crystal, symmetry, method, cell volume per atom [A^3/atom], experiment
Y6Hf5N9, No. 166, r2SCAN meta-GGA, 14.5, -
Ba3PtN, Cmcm, r2SCAN meta-GGA, 31.3, -
TiV4Ag, No. 129, r2SCAN meta-GGA, 14.7, -
TaW2N3, No. 152, r2SCAN meta-GGA, 11.8, -
Nb11W2InSe2, No. 123, r2SCAN meta-GGA, 18.9, -
HfGe2, P6222, r2SCAN+rVV10, 17.4, HfGe2 (Cmcm): volume 18.03 Å³/atom (diffraction)
Ti4GaC2, No. 166, r2SCAN meta-GGA, 14.8, -
CoO, No. 129, r2SCAN+U+rVV10, 11.1, CoO (Fm-3m): volume 9.71 Å³/atom (diffraction)
Sr2CuSiH, No. 194, r2SCAN+rVV10, 22.5, -
Tm3BO6, No. 36, r2SCAN meta-GGA, 11.5, -
BaMg2ZnGa2Ge2O10F2, No. 5, HSE06 hybrid DFT, 13.3, -
Ag2BeGeS4, Pc, HSE06 hybrid DFT, 20.0, -
Cd4TeS3, No. 160, r2SCAN+rVV10, 27.2, -
NaBC, No. 194, r2SCAN meta-GGA, 9.5, -
phenacite (Be2SiO4), -, r2SCAN meta-GGA, 8.8, volume 8.85 Å³/atom (diffraction)
Ca7MnHf6N14, R-3, r2SCAN meta-GGA, 12.7, -